{"compound": "BiNbTe4", "space_group": "Imma", "method": "DFT-PBEsol", "cell parameter a [Å]": 7.477, "cell length b [Å]": 8.709, "unit-cell parameter c [Å]": 11.89, "density [g/cm3]": 6.967, "average distance from each atom to its closest neighbor [Å]": 2.835, "minimum distance between any two atoms [Å]": 2.788}
{"compound": "orthorhombic ordered Hf0.25Zr0.75O2", "space_group": "No. 38", "method": "DFT-PBEsol", "cell parameter a [Å]": 3.580, "cell length b [Å]": 7.157, "unit-cell parameter c [Å]": 10.33}
{"compound": "monoclinic Ga3Al3As3Bi2Sb", "space_group": "No. 8", "method": "DFT-PBE", "cell parameter a [Å]": 7.391, "cell length b [Å]": 12.81, "unit-cell parameter c [Å]": 7.440, "density [g/cm3]": 5.270, "average distance from each atom to its closest neighbor [Å]": 2.564, "∠(a, c) of the conventional cell [deg]": 109.3}
{"compound": "cubic Li2AuCd", "space_group": "No. 225", "system": "Hg_{Au}, 12.5% Hg", "method": "DFT-r2SCAN", "cell parameter a [Å]": 6.346, "change in cell volume per atom [%]": 1.067}
{"compound": "CuPt-type In0.5Al0.5P", "system": "Mg_{In}, 1 in 7", "method": "DFT-PBE", "cell parameter a [Å]": 4.021, "unit-cell parameter c [Å]": 20.03, "average of the 4 shortest interatomic distances from the doping site [Å]": 2.504, "change in cell volume per atom [%]": -0.722}
{"compound": "B1 LuS", "method": "DFT-PBEsol", "cell parameter a [Å]": 5.307, "density [g/cm3]": 9.198, "average distance from each atom to its closest neighbor [Å]": 2.654, "minimum distance between any two atoms [Å]": 2.654, "observed": "a = 5.35 Å (cubic)"}
{"compound": "monoclinic Ga2O3", "system": "N_{O} (site 1 of 3), 1 in 18", "method": "DFT-PBE", "cell parameter a [Å]": 12.53, "cell length b [Å]": 3.095, "unit-cell parameter c [Å]": 5.852, "average of the 3 shortest interatomic distances from the doping site [Å]": 1.922, "change in cell volume per atom [%]": 0.620}
{"compound": "trigonal ZrTa2C3", "space_group": "No. 164", "method": "DFT-PBEsol", "cell parameter a [Å]": 3.189, "unit-cell parameter c [Å]": 7.821, "density [g/cm3]": 11.79, "average distance from each atom to its closest neighbor [Å]": 2.241, "minimum distance between any two atoms [Å]": 2.225}
{"compound": "sulvanite-type Cu3TaS4", "system": "P_{S}, 1 in 16", "method": "DFT-PBEsol", "cell parameter a [Å]": 5.452, "average of the 4 shortest interatomic distances from the doping site [Å]": 2.327, "change in cell volume per atom [%]": 0.257}
{"compound": "rhombohedral MgZnGe2O6", "space_group": "No. 146", "system": "F_{O} (3-fold site), 1 in 24", "method": "DFT-r2SCAN", "cell parameter a [Å]": 5.003, "unit-cell parameter c [Å]": 13.91, "average of the 3 shortest interatomic distances from the doping site [Å]": 2.107, "change in cell volume per atom [%]": 2.409}
{"compound": "tetragonal ordered Si2.5Ge0.5C2", "space_group": "No. 119", "method": "DFT-r2SCAN", "cell parameter a [Å]": 3.185, "unit-cell parameter c [Å]": 23.52}
{"compound": "tetragonal Cd5S2Se2Te", "space_group": "No. 119", "system": "Ga_{Cd} (next to 2 Se and 2 Te), 10% Ga", "method": "DFT-PBE", "cell parameter a [Å]": 4.376, "unit-cell parameter c [Å]": 30.62, "average of the 4 shortest interatomic distances from the doping site [Å]": 2.672, "change in cell volume per atom [%]": -0.374}
{"compound": "Mo3S5Se", "space_group": "Cm", "method": "PBE+D3(BJ)", "cell parameter a [Å]": 12.25, "cell length b [Å]": 3.174, "unit-cell parameter c [Å]": 9.514, "density [g/cm3]": 5.527, "average distance from each atom to its closest neighbor [Å]": 2.410, "∠(a, c) of the conventional cell [deg]": 121.1}
{"compound": "orthorhombic KLaTi2O6", "space_group": "No. 38", "system": "Sc_{La}, 1 in 4", "method": "DFT (LDA)", "cell parameter a [Å]": 7.672, "cell length b [Å]": 5.449, "unit-cell parameter c [Å]": 5.486, "average of the 12 shortest interatomic distances from the doping site [Å]": 2.650, "change in cell volume per atom [%]": -0.225}
{"compound": "orthorhombic Co2Si", "method": "DFT-r2SCAN", "cell parameter a [Å]": 4.854, "cell length b [Å]": 3.704, "unit-cell parameter c [Å]": 6.967, "observed": "a = 4.906, b = 3.729, c = 7.09 Å (powder, Guinier X-ray diffraction, on the paper's own axes)"}
{"compound": "trigonal Cd2Zn2S3Se", "space_group": "No. 156", "method": "DFT-PBE", "cell parameter a [Å]": 4.047, "unit-cell parameter c [Å]": 13.45}
{"compound": "monoclinic HfVTe4", "space_group": "No. 10", "method": "PBE+D3(BJ)", "cell parameter a [Å]": 6.424, "cell length b [Å]": 3.740, "unit-cell parameter c [Å]": 6.532, "density [g/cm3]": 7.828, "average distance from each atom to its closest neighbor [Å]": 2.756, "∠(a, c) of the conventional cell [deg]": 90.16}
{"compound": "rhombohedral ZrTaSi2", "space_group": "No. 166", "method": "DFT-r2SCAN", "cell parameter a [Å]": 3.719, "unit-cell parameter c [Å]": 18.23}
{"compound": "tetragonal KInTe2", "space_group": "No. 140", "system": "Zn_{In}, 1 in 8", "method": "DFT-PBEsol", "cell parameter a [Å]": 8.481, "unit-cell parameter c [Å]": 7.286, "average of the 4 shortest interatomic distances from the doping site [Å]": 2.692, "change in cell volume per atom [%]": -1.484}
{"compound": "In2Ga2P3As", "space_group": "Pm", "method": "DFT-PBEsol", "cell parameter a [Å]": 4.017, "cell length b [Å]": 8.073, "unit-cell parameter c [Å]": 5.738, "density [g/cm3]": 4.791, "average distance from each atom to its closest neighbor [Å]": 2.427, "mean As–neighbor distance (4 nearest neighbors) [Å]": 2.529}
{"compound": "monoclinic GeSi3C3Sn", "space_group": "No. 8", "system": "P_{Si} (next to 2 C), 8.33% P", "method": "DFT-PBE", "cell parameter a [Å]": 11.06, "cell length b [Å]": 3.381, "unit-cell parameter c [Å]": 6.090, "average of the 2 shortest interatomic distances from the doping site [Å]": 1.868, "change in cell volume per atom [%]": 0.046}
{"compound": "LaAl2Ge2", "space_group": "P-3m1", "system": "In substituting for Ge, 1 in 12", "method": "DFT-PBE", "cell parameter a [Å]": 4.353, "unit-cell parameter c [Å]": 7.064, "average of the 4 shortest interatomic distances from the doping site [Å]": 2.704, "change in cell volume per atom [%]": 1.491}
{"compound": "trigonal ordered Cd0.5Zn0.5O", "space_group": "No. 156", "system": "Mg_{Zn}, 11.1% Mg", "method": "DFT-r2SCAN", "cell parameter a [Å]": 3.390, "unit-cell parameter c [Å]": 5.648, "change in cell volume per atom [%]": -0.019}
{"compound": "Ag2Cu2Al", "space_group": "R3m", "system": "Si substituting for Al, 25% Si", "method": "DFT-PBEsol", "cell parameter a [Å]": 2.773, "unit-cell parameter c [Å]": 32.15, "average of the 12 shortest interatomic distances from the doping site [Å]": 2.711, "change in cell volume per atom [%]": -0.574}